DFT results

HSE03 run on ordered Sc0.5Al0.5N (space group P3m1), under 12 GPa finished: calculated minimum direct energy gap = 4.448 eV
PBE0@PBE run on molybdenum ditelluride, ultrathin sheet finished: calculated minimum direct energy gap = 2.421 eV
PBEsol0 run on cubic diamond (carbon), +4.5% uniaxial deformation along [001], cell otherwise fixed finished: calculated minimum direct energy gap = 7.237 eV; vs lab value: unstrained C (diamond, Fd-3m): smallest direct gap = 7.3 eV (Γ25'v to Γ15c)
HSE06@PBE run on In4Te2SeS (space group P3m1), -1.5% (0001) biaxial strain finished: calculated minimum direct energy gap = 1.004 eV
r²SCAN run on SiO2 (space group Cc), -3% uniaxial strain along [100] finished: calculated minimum direct energy gap = 6.294 eV; vs lab value: unstrained SiO2 (P42/mnm): optical gap = 8.75 eV (single crystal, 290 K, optical absorption threshold)
GW (G0W0@LDA) run on ordered Cs0.5Li1.5S (space group P-3m1), -1% (0001) biaxial strain finished: calculated minimum direct energy gap = 4.655 eV
GGA-PBE run on ordered Hf0.5Zr0.5O2 (space group Pc), under 3 GPa finished: calculated minimum direct energy gap = 3.871 eV
GGA-PBEsol run on ScInAl4N6 (space group Cm), (010) plane strained biaxially by +1.5%, remaining dimensions unchanged finished: calculated minimum direct energy gap = 2.770 eV